ordered Si0.5Ge0.5S0.25Se1.75 [Cm] / vdW-DF-cx / calculated energy band gap 0.00 eV
rhombohedral WS2 / DFT (LDA) / V/N 16.9 A^3/atom; vs measured: volume = 17.74 Å³/atom (diffraction)